Calculated properties

compound, symmetry, case, method, remark, result, measured
orthorhombic beryllium mercury manganese selenide BeHgMnSe3, Imm2, -, PET-OMat-S (machine-learned potential), not the ground state; without LO-TO splitting, maximum zone-center phonon frequency (no LO-TO splitting) 463 cm⁻¹, -
hexagonal sodium cadmium phosphide NaCdP, P63/mmc, -, DFT (PBEsol), -, "elastic constant C33 23.38 GPa; elastic constant C44 15.11 GPa; Poisson's ratio (Hill) 0.267; speed of sound (longitudinal, polycrystalline) 3.886 km s⁻¹; polycrystalline transverse sound velocity 2.190 km s⁻¹; Debye temperature ΘD from the average sound velocity 257.8 K", -
tetragonal intermetallic RhAg4, I4/m, uniaxial strain ∥ [001]: -1.2%, PET-OMat-S (machine-learned potential), -, lowest optical phonon frequency at Γ (imaginary shown as negative) 101.9 cm⁻¹, -
monoclinic CsRbH2S2, Pm, -, HSE06 hybrid DFT, doubtful: the differences between the cells may be largely numerical noise or rounding; without LO-TO splitting, maximum zone-center phonon frequency (no LO-TO splitting) 2684 cm⁻¹, -
cubic molybdenum germanide MoGe, Pm-3m, -, PET-OMat-S (machine-learned potential), -, formation enthalpy 0.13 eV/atom, -
orthorhombic intermetallic W3Ti, Ama2, -, optB88-vdW, doubtful, DOS near EF (about ±0.2 eV) 0.919 states/eV per atom, -
tetragonal calcium iridium silicide CaIrSi3, I4mm, -, HSE12s, -, calculated energy gap 0.00 eV, "band gap 0 eV (a metal, no gap)"
rhombohedral mercury bismuth arsenide HgBiAs, R3m, -, DFT (PBEsol), -, DOS near EF (about ±0.2 eV) 0.291 states/eV per atom; mean carrier speed at the Fermi energy 7.737 10⁵ m/s; arithmetic mean of the Voigt and Reuss shear moduli 12.07 GPa; E_Hill 31.24 GPa; elastic constant C11 51.76 GPa; elastic constant C12 24.65 GPa, -